Calculated properties

compound	space group	system	theory	remark	cell volume per atom [A^3/atom]	lab value
Ni3PdSi4	Pm	+2.4% [010] uniaxial strain	GFN1-xTB (tight binding)	doubtful: it relaxed to a cell whose proportions differ from the given one's by over 8%	14.5	-
In6Se7	P21/m	-	DFT-LDA	-	24.7	In6Se7 (P21): volume 25.55 Å³/atom (diffraction)
zinc-blende GaSb	F-43m	-	PW91	-	29.8	-
N2NaNb	R-3m	+1% [1-100] uniaxial strain	MACE-MPA-0 (machine-learned potential)	-	12.4	-
BPr9V4	P63/mmc	-	DFT (PBE)	-	27.0	-
Co2Ge3Ni2Si	Pm	+1.6% equibiaxial strain in (001)	DFT-LDA	-	12.4	-
Ge2Si2TaTi	F222	-	DFT (PBEsol)	-	14.8	-
MoNbS8Ti2	P-6m2	-1.6% [11-20] uniaxial strain	PBE+D3(BJ)	-	17.9	-
C5HfSi4	R3m	-	DFT (PBE)	-	11.3	-
infinite-layer CaFeO2	P4/mmm	-	DFT (PBE)	-	12.0	volume 12.69 Å³/atom (diffraction)
Hf3Si8Ta	C222	-	PET-OMat-S (machine-learned potential)	-	15.8	-
Mo2NbW	P2/m	-	SevenNet-l3i5 (machine-learned potential)	-	16.5	-
CNNbTa	P3m1	-	DFT (PBEsol)	-	10.7	-
CoIrSi4	R-3m	-	DFT (PBE)	-	14.2	-
ordered Zn0.25Cd0.75Te	P-43m	-1.2% [110] uniaxial strain	DFT-LDA	-	31.4	-
GeO8Si2Zr	C2	-	MACE-MPA-0 (machine-learned potential)	-	17.2	-
FeSi4Ti3	R3	-	PET-OMat-S (machine-learned potential)	-	14.2	-
ordered In0.5Al0.5Sb	P-4m2	under 4 GPa pressure	r2SCAN+D3(BJ)	-	29.5	-
Na3RbF4	Cmmm	Imma order with 42% unlike pairs	PBE+D3	-	15.3	-
L12 Ir3Ta	-	+2.25% equibiaxial strain in (001)	DFT (r2SCAN)	-	15.3	unstrained Ir3Ta (Pm-3m): volume 14.70 Å³/atom (diffraction)
B2 RuHf	Pm-3m	-	revPBE	-	17.4	volume 16.77 Å³/atom (diffraction)
Cs2LiYCl6	I4/mmm	-	DFT (PBEsol)	-	27.8	Cs2LiYCl6 (Fm-3m): volume 28.82 Å³/atom (diffraction)
MoS9W2	Cmmm	-	DFT (PBE)	-	28.2	-
Nb3VCN3	Pmm2	-2% uniaxial strain along [010]	DFT (PBE)	-	10.4	-
CuGaS2	Pmn21	-	RPBE+D3	-	16.2	CuGaS2 (I-42d): volume 18.72 Å³/atom (diffraction)
ordered Sn0.5Ge0.5O2	P-3m1	-	rev-vdW-DF2	-	12.5	-
ordered InTe0.5Se0.5	Cm	-1.2% equibiaxial strain in (001)	PBE+D3(BJ)	-	31.9	-
O8PVY2	I-4m2	-	DFT (PBEsol)	-	12.5	-
Na2OS	P31m	+1% equibiaxial strain in (0001)	MACE-MPA-0 (machine-learned potential)	-	18.2	-
Ca3PbS	Pm-3m	at 1 GPa	PET-OMAD-S (machine-learned potential)	-	28.7	-
NbSe5Ta	Amm2	-	PET-OMat-S (machine-learned potential)	-	29.0	-
Ag2O7P2Pd	C2/c	-2% equibiaxial strain in (010)	DFT-LDA	doubtful: it relaxed to a cell whose proportions differ from the given one's by over 8%	12.5	unstrained Ag2O7P2Pd (C2/c): volume 13.71 Å³/atom (293 K, diffraction)